Computed values

[vdW-DF3-opt2] karrooite (magnesium dititanate) (Cmcm): volume = 11.4 Å³/atom [lab value: volume 11.37 Å³/atom (diffraction)]
[PBE+D3] orthorhombic thallium titanyl phosphate (TlTiO(PO₄)) (Pna2₁) (remark: D3 may have made this false): volume = 14.3 Å³/atom [lab value: volume 13.72 Å³/atom (293 K, diffraction)]
[vdW-DF2] tetragonal lead titanium oxide (remark: it relaxed far from the starting structure): volume = 14.9 Å³/atom [lab value: volume 12.63 Å³/atom (diffraction)]
[rev-vdW-DF2] ErAu (Pm-3m): volume = 22.1 Å³/atom [lab value: volume 21.94 Å³/atom (diffraction)]
[revPBE+D3] ulexite (NaCaB₅O₆(OH)₆·5H₂O): volume = 8.5 Å³/atom [lab value: volume 8.61 Å³/atom (diffraction)]
[HSEsol] antifluorite disodium sulfide (Fm3̄m): volume = 22.6 Å³/atom [lab value: volume 23.39 Å³/atom (diffraction)]
[BEEF-vdW] K2CuIn3Se6 (C2/c): volume = 31.2 Å³/atom [lab value: volume 28.88 Å³/atom (293 K, diffraction)]
[vdW-DF2] ErPt2 (Fd-3m): volume = 20.4 Å³/atom [lab value: volume 18.11 Å³/atom (diffraction)]